Simulation summary

NbMn4Cd in F-43m, no. 216 by r²SCAN (remark: without LO-TO splitting) => highest-frequency Γ mode without LO–TO splitting 399 cm-1
downeyite (selenium dioxide) by HSE06+D3(BJ) (remark: without LO-TO splitting) => highest-frequency Γ mode without LO–TO splitting 973 cm-1
L12 TiCo3 in Pm-3m, +2.4% biaxial strain in the (110) plane by MEAM (force field) (remark: without LO-TO splitting) => highest-frequency Γ mode without LO–TO splitting 285 cm-1
Ac4N2Se3 in C2/m, on the lattice of Ac4N2S3 by PBEsol (remark: without LO-TO splitting) => highest-frequency Γ mode without LO–TO splitting 537 cm-1
TiCr2 in Fd-3m, +1% uniaxial strain along [111] by r²SCAN (remark: without LO-TO splitting) => highest-frequency Γ mode without LO–TO splitting 408 cm-1
rock salt gallium telluride by LDA (remark: without LO-TO splitting) => highest-frequency Γ mode without LO–TO splitting 90 cm-1; vs expt.: GaTe (monoclinic, C2/m): highest zone-centre phonon 283.8 cm⁻¹ (angle-resolved polarized Raman)
SrAg3Si2 in P6/mmm, no. 191 by PBEsol (remark: without LO-TO splitting) => highest-frequency Γ mode without LO–TO splitting 271 cm-1
ScCo4Zn in F-43m, +3% uniaxial strain along [111] by PET-OMat-S (machine-learned potential) (remark: without LO-TO splitting) => highest-frequency Γ mode without LO–TO splitting 338 cm-1
AlBAs2 in R3m, no. 160, under an applied pressure of 5 GPa by PBEsol (remark: without LO-TO splitting) => highest-frequency Γ mode without LO–TO splitting 681 cm-1
Ni2CuIn in P4/mmm, no. 123 by HSE03 (remark: without LO-TO splitting) => highest-frequency Γ mode without LO–TO splitting 235 cm-1
Ti2NiPt in P4mm, no. 99 by PET-OMat-S (machine-learned potential) (remark: without LO-TO splitting) => highest-frequency Γ mode without LO–TO splitting 258 cm-1
Be2Cd2STe3 in Pmm2, no. 25, lattice parameters set to Be2Hg2STe3 values by PBEsol (remark: without LO-TO splitting) => highest-frequency Γ mode without LO–TO splitting 488 cm-1
CaHfCu2 in P4/mmm, no. 123 by PBEsol (remark: without LO-TO splitting) => highest-frequency Γ mode without LO–TO splitting 199 cm-1
Mo3S3Se2Te in Cm, no. 8, (001) plane strained biaxially by +0.75% by rVV10 (remark: without LO-TO splitting) => highest-frequency Γ mode without LO–TO splitting 395 cm-1
SrPd2In in P63/mmc, no. 194, uniaxial [11-20] strain of +1%, laterally clamped by r²SCAN (remark: without LO-TO splitting) => highest-frequency Γ mode without LO–TO splitting 181 cm-1
TaZrC2 in Pmmn, no. 59 by PBEsol (remark: without LO-TO splitting) => highest-frequency Γ mode without LO–TO splitting 650 cm-1
BaLaCuSe3 in Cmcm, no. 63 by r²SCAN (remark: without LO-TO splitting) => highest-frequency Γ mode without LO–TO splitting 186 cm-1
CrSnO4 in P213, on the lattice of WSnO4 by CHGNet 0.3.0 (machine-learned potential) (remark: without LO-TO splitting) => highest-frequency Γ mode without LO–TO splitting 911 cm-1
Sn4SiGe3 in R3m, no. 160 by HSE06 (remark: without LO-TO splitting) => highest-frequency Γ mode without LO–TO splitting 353 cm-1
InGa2AlP4 in P-42m, no. 111, (001) plane strained biaxially by +1% by PBEsol (remark: without LO-TO splitting) => highest-frequency Γ mode without LO–TO splitting 414 cm-1
Ba3In2O6 in I4/mmm, no. 139, (110) plane strained biaxially by +2% by PBEsol (remark: without LO-TO splitting) => highest-frequency Γ mode without LO–TO splitting 534 cm-1
Zr4In2BN in P-3m1, no. 164 by MACE-MPA-0 (machine-learned potential) (remark: without LO-TO splitting) => highest-frequency Γ mode without LO–TO splitting 424 cm-1
Nb5Ni in Cmmm, no. 65, +2% biaxial strain parallel to (001), zero out-of-plane strain by PBEsol (remark: without LO-TO splitting) => highest-frequency Γ mode without LO–TO splitting 239 cm-1
TaZrCrRu in P4mm, on the lattice of TaNbCrRu by HSE06 (remark: without LO-TO splitting) => highest-frequency Γ mode without LO–TO splitting 303 cm-1
Cs2Au6Se3S in Cm by PET-MAD-S 1.6 (machine-learned potential) (remark: without LO-TO splitting) => highest-frequency Γ mode without LO–TO splitting 318 cm-1
Mg7In in Fm-3m, no. 225 by PET-OMAD-S (machine-learned potential) (remark: without LO-TO splitting) => highest-frequency Γ mode without LO–TO splitting 253 cm-1
Pt5Ag in P4/mmm, no. 123 by PBEsol (remark: without LO-TO splitting) => highest-frequency Γ mode without LO–TO splitting 193 cm-1
KNaMg2As2 in P4mm by LDA (remark: without LO-TO splitting) => highest-frequency Γ mode without LO–TO splitting 307 cm-1
Ba2AgCuS4 in P4/mmm, no. 123 by HSE06 (remark: without LO-TO splitting) => highest-frequency Γ mode without LO–TO splitting 289 cm-1
ε-tricobalt nitride, ε_[0001] = +0.75%, uniaxial by MACE-MPA-0 (machine-learned potential) (remark: without LO-TO splitting) => highest-frequency Γ mode without LO–TO splitting 432 cm-1
Rb2PdF6 in P-3m1, no. 164, under an applied pressure of 5 GPa by r²SCAN+D3(BJ) (remark: without LO-TO splitting) => highest-frequency Γ mode without LO–TO splitting 610 cm-1
Co2GaGe in Fm-3m, no. 225, (001) plane strained biaxially by +3% by r²SCAN (remark: without LO-TO splitting) => highest-frequency Γ mode without LO–TO splitting 215 cm-1